Simulation summary

When triclinic Cu3Mo2O9 in #2 (element: O) is calculated with r2SCAN+U, with a core hole and no reference, the average O 1s core-level binding energy (r2SCAN+U with a core hole) is 528.66 eV.
When LiGeSbTe3 in P3m1 is calculated with DD-r2SCANH with spin-orbit coupling, the smallest vertical gap relative to the band gap Eg, both from DD-r2SCANH is 0.11 eV.
When trigonal Rb2Tl12Te7 in #147 is calculated with HSE06, the computed band gap is 1.16 eV.
We ran r2SCAN on the (331) surface of Heusler Pd2MnAl in Fm-3m and found that its γ_surf is 1.56 J/m^2.
We ran HSE06, on the structure from r2SCANh, of the electrons alone, at long wavelengths on triclinic Nb2MoO8 in #1 and found that its HSE06 refractive index is 2.112 and its birefringence Δn calculated with HSE06 is 0.163.
When the (31-1) surface of Nd2C2S in C2/c is calculated with r2SCAN, the work function Φ is 2.39 eV.
When brannerite-type magnesium metavanadate in #12 is calculated with r2SCAN, the crystal density is 3.65 g/cm^3, the signed distance to the hull of all other phases (positive above) is 13 meV/atom and the E_coh is 5.78 eV/atom.
When orthorhombic TlVS2 in #38 is calculated with r2SCAN, the crystal density is 6.69 g/cm^3, the signed distance to the hull of all other phases (positive above) is 88 meV/atom, the E_coh is 4.03 eV/atom and the density of states at the Fermi level is 0.43 per eV per atom.
When L12 TiPd3 in Pm-3m is calculated with r2SCAN, the phonon-limited resistivity at 300 K along the most conductive direction (r2SCAN, with any spin-orbit correction) is 12.84 μΩ cm.
When NiFe2O4 in P4122 (temperature: 300) is calculated with Boltzmann equation in the hybrid HSE06, the mode-averaged relative phonon linewidth ⟨Γ/ω⟩ (HSE06 + BTE, 300 K) is 1.42 % and the fractional contribution of the wave-like channel to κph at T = 300 K (BTE, HSE06 force constants) is 2.82 %.
When monoclinic aluminium niobate in #12 is calculated with G0W0@r2SCAN, the onset energy of fast electron-initiated impact ionization (G0W0) is 10.53 eV, the computed G0W0 quasiparticle gap used in the ionisation rate calculation is 6.06 eV, the G0W0 onset energy for rapid impact ionization by hot holes is 16.7 eV and the G_0W_0 lifetime τe at E − E_CBM = 15 eV is 1.99 fs.
We ran r2SCAN on rhombohedral potassium hexafluoroosmate(V) in #148 and found that its formation energy per atom is -2.41 eV/atom.
When monoclinic ordered AgBTe1.5Se0.5 in #5 is calculated with r2SCAN, the formation energy per atom is 0.08 eV/atom.
We ran r2SCAN on orthorhombic ordered Hg0.5Cd0.5Se0.5S0.5 in #24 and found that its formation energy per atom is -0.50 eV/atom.
When Ba2ScSbO6 (Fm-3m) is measured, the band gap is 4.2 eV (powder, diffuse reflectance). When double perovskite Ba2ScSbO6 is calculated with DD-r2SCANH with spin-orbit coupling, the computed band gap is 6.44 eV.
We ran Boltzmann equation in r2SCAN+rVV10 on orthorhombic Ca2MnS3 in #62 (remark: without scattering by spins) and found that its ratio of largest to smallest principal lattice thermal conductivity at 300 K from the phonon Boltzmann equation at the r²SCAN level is 2.16, its lattice contribution to the thermal conductivity along the least conducting axis at 300 K, calculated by solving the BTE with the r²SCAN functional is 1.47 W/m·K and its r²SCAN+rVV10 κl,avg at T = 300 K is 2.24 W/m·K.
We ran r2SCAN+rVV10 on CuCdAlTe3 in I-42d and found that its net magnetic moment μ is 0.00 μ_B/atom.
When tetragonal Cu2CdSiSe4 in #121 is calculated with r2SCANh, of the electrons alone, at long wavelengths, the birefringence magnitude is 0.017 and the RI is 2.721.
We ran r2SCAN on Na8BeAl4Si7O24Cl2 in P-4 and found that its formation energy per atom is -2.82 eV/atom.
When trigonal Mg2HgF6 in #162 is calculated with r2SCAN, the κL along a at 300 K (BTE, r2SCAN) is 4.86 W/m·K, the κL along b at 300 K (r2SCAN, phonon BTE) is 4.86 W/m·K, the lattice contribution to the c-axis thermal conductivity at 300 K from Boltzmann transport theory at the r2SCAN level is 3.80 W/m·K, the MFP below which phonons contribute 50% of κ_lat at 300 K (r²SCAN, BTE) is 18.1 nm, the average lattice thermal conductivity κL at 300 K without isotope scattering (Boltzmann transport equation, r2SCAN) is 4.52 W/m·K and the four-phonon contribution to the total scattering rate of heat-carrying phonons at 300 K (BTE, r2SCAN) is 9.0 %.
When the (211) surface of orthorhombic Fe13Pt3 in #38 is calculated with r2SCAN, the γ_surf is 2.31 J/m^2.
When cubic CuFeCr4Se8 in #216 is calculated with r2SCAN, the crystal density is 5.59 g/cm^3, the signed distance to the hull of all other phases (positive above) is -13 meV/atom and the E_coh is 3.78 eV/atom.
We ran r2SCAN on the (100) surface of Zn2SnSe4 in I-42m and found that its γ_surf is 0.37 J/m^2.
When orthorhombic AgSn2Te3 in #71 is calculated with r2SCAN, the crystal density is 6.90 g/cm^3, the signed distance to the hull of all other phases (positive above) is 15 meV/atom, the E_coh is 2.90 eV/atom and the density of states at the Fermi level is 0.36 per eV per atom.
When monoclinic gallium orthoniobate in #12 is calculated with HSE06, the computed minimum direct energy gap is 5.41 eV and the computed energy gap including spin-orbit interaction is 5.12 eV.
When stibioclaudetite (SbAsO3) in P21/c is calculated with r2SCAN+rVV10, the crystal density is 5.12 g/cm^3, the signed distance to the hull of all other phases (positive above) is -15 meV/atom and the E_coh is 4.27 eV/atom.
When rhombohedral ordered CdTe0.8S0.2 in #160 is calculated with AMSET without the carriers' screening of phonons (r2SCAN's bands fitted to HSE06's, with spin-orbit coupling), the electron mobility at 600 K (AMSET) is 125 cm²/Vs, the AMSET-calculated power factor (PF) at 600 K, maximised over electron concentration is 3.3 μW/(cm K²), the n-type Seebeck coefficient S (10¹⁹ cm⁻³, 600 K, AMSET) is -152 μV/K, the maximum n-type thermoelectric figure of merit at 600 K for an assumed κL is 0.18, the electron mobility μe at 600 K along the second-highest-mobility axis (AMSET) is 125 cm²/Vs and the electron POP scattering rate at 600 K (undoped crystal) is 80.2 per ps.
We ran r2SCAN+rVV10 on monoclinic Ge(SeO4)2 in #15 and found that its maximum directional lattice thermal conductivity at 300 K from the Boltzmann transport equation with r2SCAN is 7.01 W/m·K.
When La2NiPtO6 in P21/c is calculated with r2SCAN, the atomic volume is 12.4 A^3/atom.
We ran r2SCAN on the (113) surface of tetragonal Fe6CoGe in #123 and found that its γ_surf is 2.20 J/m^2.
When triclinic ordered SnTe0.25S0.75 in #2 is calculated with r2SCAN+rVV10, the crystal density is 5.39 g/cm^3, the signed distance to the hull of all other phases (positive above) is 33 meV/atom and the E_coh is 3.63 eV/atom.
When Mn3Pd7 in C2/m is calculated with r2SCAN, with independent particles, the thin-film extinction coefficient (k) at λ = 248 nm is 2.20 and the refractive index n of the film at 248 nm is 1.30.